At the r²SCAN level, AgRbBr2 (space group P-3m1) shows a conduction-band effective mass of 0.30 m_0.
According to SCAN, V3MnLi2O8 (space group P63mc) (strained +1.5% in shear between [1-100] and [0001]) has a magnetization M of 0.57 Bohr magnetons per atom.
At the HSE06@PBE level, β-GaSe (space group P63/mmc) (+2.4% (0001) biaxial strain) shows a computed energy band gap of 1.00 eV. In experiments on unstrained GaSe (P63/mmc), the band gap is 2.0 eV.
According to MACE-MPA-0 (machine-learned potential), SnPb2SeTe2 (space group Cm) has a wavenumber of the lowest-lying optical phonon at the Brillouin zone centre (negative if imaginary) of -41.25 1/cm.
At the MACE-MPA-0 (machine-learned potential) level, HfTi2CN2 (space group P3m1) shows a formation energy from the elements of -1.51 eV/atom.
According to PBE+U, CrTl3F6 (space group Fm-3m) has a maximum local spin moment of 2.920 Bohr magnetons.
According to GGA-PBEsol, PtCoPd2Ge4 (space group Pm) has an electronic density of states near the Fermi level (within about 0.2 eV) of 0.320 states/eV per atom.
At the r²SCAN level, InAgAu (space group R3m) (remark: doubtful) shows a mean magnitude of the group velocity on the Fermi surface of 10.04 10⁵ m/s.
At the MACE-MPA-0 (machine-learned potential) level, ZnMgO2 (space group P3m1) shows a formation energy from the elements of -2.17 eV/atom.
According to GGA-PBEsol, K2SbNbO6 (space group P4/mmm) (under 5 GPa pressure) has a ΔV/V0 of -2.615 %.
According to GGA-PBEsol, SnSSe (space group Cc) (-0.8% uniaxial strain along [010]) has a total energy per atom referenced to zero strain of 0.071 meV per atom and a uniaxial stress σ (positive in tension) of -0.068 GPa.
According to rSCAN, MnCuSb (space group I-4m2) (+2% (001) biaxial strain) has a magnetization M of 0.00 Bohr magnetons per atom.
At the r²SCAN level, HoB2 (space group P6/mmm) (+2% (0001) biaxial strain) (remark: doubtful) shows an electronic density of states near the Fermi level (within about 0.2 eV) of 0.302 states/eV per atom and a spin polarization near EF of -7.38 %.
At the r²SCAN level, Nb2LiKO6 (space group C2) (+1.6% (001) biaxial strain) (remark: doubtful) shows a conduction-band effective mass of 3.82 m_0.
According to AM05, MgCu (space group Pm-3m) has a volume per atom of 15.2 Å³/atom.
According to SCAN, ZrHfO4 (space group P-4m2) has a computed Eg^dir of 4.973 eV.
According to RPBE, In2NP (space group P3m1) has a formation energy from the elements of 0.08 eV/atom.
According to rVV10, TaLi5O5 (space group C2/m) (uniaxial strain ∥ [100]: -0.75%) has a total energy per atom referenced to zero strain of 0.316 meV per atom and a uniaxial stress σ (positive in tension) of -1.066 GPa.
At the GGA-PBEsol level, MoMnBa2Se6 (space group I4/m) (remark: not the ground state; doubtful) shows a computed energy band gap of 0.00 eV.
According to GGA-PBEsol, NbTa5N6 (space group Imm2) has an electronic density of states near the Fermi level (within about 0.4 eV) of 0.121 states/eV per atom.
At the GGA-PBEsol level, AlCo (space group P-6m2) shows a magnetization M of 0.27 Bohr magnetons per atom.
At the PET-OMAD-S (machine-learned potential) level, PbGe3 (space group P3m1) (remark: without LO-TO splitting) shows a highest-frequency Γ mode without LO–TO splitting of 240 1/cm.
According to PW91, a sheet of ScTeCl (on the lattice of GaTeCl) has a computed energy band gap of 1.96 eV.
According to WC, Cs2AgTlCl6 (space group P4/mmm) has an electronic density of states near the Fermi level (within about 0.2 eV) of 0.134 states/eV per atom.
According to r²SCAN, SnSi4C (space group P3m1) (-1.6% (0001) biaxial strain) has a unit-cell parameter a of 3.662 Å, a lattice parameter c of 9.463 Å, a theoretical density of 3.672 g cm⁻³, a mean nearest-neighbour distance of 2.180 Å, a shortest Si–neighbor distance in the first coordination shell of 1.911 Å and a d_max from Si to its first coordination shell of 2.562 Å.
According to PBE+rVV10L, Re3B (space group Cmcm) (under 4 GPa pressure) has a volume per atom of 12.4 Å³/atom. In experiments on Re3B (Cmcm) at ambient pressure, the volume is 12.21 Å³/atom (diffraction).
According to GGA-PBEsol, CoRuV2Si2 (space group R-3m) ((0001) plane strained biaxially by -1.5%, remaining dimensions unchanged) has a computed energy band gap of 0.00 eV.
At the GGA-PBEsol level, Si5C4Ge (space group P3m1) (under 8 GPa pressure) shows a unit-cell parameter a of 3.014 Å, a lattice parameter c of 14.47 Å, a theoretical density of 3.808 g cm⁻³, a mean nearest-neighbour distance of 1.911 Å, a shortest C–neighbor distance in the first coordination shell of 1.847 Å and a d_max from C to its first coordination shell of 1.890 Å.
According to revPBE, GaCoFe2 (space group P4/mmm) has an electronic density of states near the Fermi level (within about 0.2 eV) of 0.718 states/eV per atom, a mean magnitude of the group velocity on the Fermi surface of 2.358 10⁵ m/s, a spin polarization near EF of -75.04 % and a maximum local spin moment of 2.458 Bohr magnetons.
At the SevenNet-l3i5 (machine-learned potential) level, GeSb2S4 (space group I-4m2) (under 1.5 GPa pressure) shows a volume per atom of 23.2 Å³/atom.
At the PBE0 level, PbTiBa2O6 (space group Amm2) (+3.6% (100) biaxial strain) shows a computed energy band gap of 2.65 eV.
At the PBE0@PBE level, Ga2AlAsSb2 (space group Imm2) (-1% biaxial strain in the (001) plane) shows a computed energy band gap of 1.53 eV.